Formula, Space group, System, measured, Functional, Work function [eV]
MgRuRhSi, F-43m, "(110) surface, 6.3 Å film", -, AM05, 4.05
(001) intermetallic Ta₅Ru₆Pt surface, No. 71, film 6.3 angstroms in thickness, -, r²SCAN, 4.82
Zr₂TaTe₆ (zirconium tantalum telluride), No. 12, "2D slab, 1 layer thick", -, MS1, 4.67
Mg4Ag5Bi, P4/mmm, "(110) surface, 9.5 Å film", -, HLE17, 4.36
(10-11) D019 Fe₃Ge surface, No. 194, film 15.1 angstroms in thickness, -, optPBE-vdW, 4.48
TaSe₂ (tantalum selenide), No. 166, "2D slab, 2L", "TaSe2 (P63/mmc): work function 5.5 eV (film, 4 layers, in-situ ultraviolet photoemission)", HSEsol, 4.81
(10-10) intermetallic Pt₃Cu₂ surface, No. 164, film 4.7 angstroms in thickness, -, BEEF-vdW, 5.48
Cr₂MoVN₄ (chromium molybdenum vanadium nitride), No. 187, "(11-20) slab, film 4.1 angstroms in thickness", -, r²SCAN, 4.14